DFT results

formula  space group  system  method  remark  result  lab value
Zn2Ga2O5  R3m  -  DFT (PBEsol)  -  hole mass (harmonic mean over directions) 1.170 m_e; shear modulus (Hill average) 51.05 GPa; Young's modulus (Hill average) 139.6 GPa; elastic constant C11 247.2 GPa; elastic constant C12 169.1 GPa  -
O6Os2Sr  P-31m, No. 162  under biaxial strain of +1% in the (0001) plane  DFT (PBEsol)  -  lowest optical phonon at the zone centre (negative if imaginary) 103.3 cm⁻¹  -
BiOS2Y  Ima2, No. 46  -  SevenNet-0 (machine-learned potential)  -  volume 20.9 Å³ per atom  -
STi2  P63/mmc, No. 194  -  r2SCAN+SOC  -  volume 16.1 Å³ per atom  STi2 (Pnnm): volume 14.72 Å³/atom (diffraction)
Zr2CrMn2Fe  C2/m  -  DFT (LDA)  doubtful  net magnetic moment 0.50 μB per atom  -
WMoPtAl9  P312  -  WC  -  theoretical band gap 0.00 eV  -
V3Co4Zn  R-3m  on the lattice of Ti3Co4Zn  DFT (PBEsol)  -  lowest optical phonon at the zone centre (negative if imaginary) 122.2 cm⁻¹  -
SSe2  P41212  -  DFT (PBEsol)  -  highest zone-centre vibration of the computed cell 271.9 cm⁻¹  -
As4Ba4HgZn3  P1, No. 1  -  DFT (PBEsol)  -  volume 28.0 Å³ per atom  -
Al2BaSe4  Ama2, No. 40  -  DFT (PBEsol)  doubtful: two programs disagree under PBEsol  mean electron effective mass 0.24 electron masses  -
HfO6PtSr2  C2/m, No. 12  -  DFT (PBEsol)  -  volume 12.8 Å³ per atom  -
Al2AsGa2Sb3  Cm, No. 8  -  DFT (PBEsol)  -  formation energy -0.16 eV per atom  -
Cu2STe2  C2/m, No. 12  under biaxial strain of +1.5% in the (001) plane  DFT (r2SCAN)  -  longest distance from S to its first shell of neighbours 2.518 Å; strain normal to the (001) plane -2.087 %  -
Li4HgN2  R-3m  -  AM05  -  theoretical band gap 0.43 eV  -
MnSn4  Im-3m, No. 229  -  DFT (r2SCAN)  -  density of states within about 0.2 eV of the Fermi level 0.428 states/eV per atom; spin polarisation near the Fermi level 21.41 %; shear modulus (Hill average) 26.80 GPa; Young's modulus (Hill average) 68.92 GPa; elastic constant C11 90.69 GPa; elastic constant C12 35.18 GPa  -
AlCr2Fe  Pmmm, No. 47  under biaxial strain of +1.2% in the (001) plane  PET-OMat-S (machine-learned potential)  -  energy relative to the unstrained cell 2.672 meV/atom; mean in-plane stress, positive in tension 3.008 GPa  -
2H-WSe2  P63/mmc  -  HSE06+D3(BJ)  -  theoretical band gap 1.49 eV  band gap 1.35 eV (295 K, optical absorption and photoresponse)
CuSiP2  P-4m2  -  PET-OMat-S (machine-learned potential)  without LO-TO splitting  highest zone-center phonon frequency 496 cm⁻¹  -
As5B2Ga2In  R3m, No. 160  pressure: 6 GPa  DFT (r2SCAN)  -  lowest optical phonon at the zone centre (negative if imaginary) 31.09 cm⁻¹  -
Ti3LiAl2  Cmmm  -  hybrid DFT (HSE06)  -  lowest optical phonon at the zone centre (negative if imaginary) 189.7 cm⁻¹  -
La3AgAl3Ge2  P-62m  -  PET-MAD-S 1.6 (machine-learned potential)  -  elastic constant C44 48.67 GPa; Poisson's ratio (Hill average) 0.325; longitudinal speed of sound in a polycrystal 4.129 km/s; transverse speed of sound in a polycrystal 2.105 km/s; elastic Debye temperature 245.7 K  -
Cd4SSe3  I-42m, No. 121  -  DFT (PBEsol)  doubtful  static dielectric constant 11.2  -
Hf2PtSnTe8  P3m1, No. 156  -  rVV10  without LO-TO splitting  highest zone-center phonon frequency 170 cm⁻¹  -
Ge2Si3  R-3m  -  DFT (r2SCAN)  -  volume 21.1 Å³ per atom  -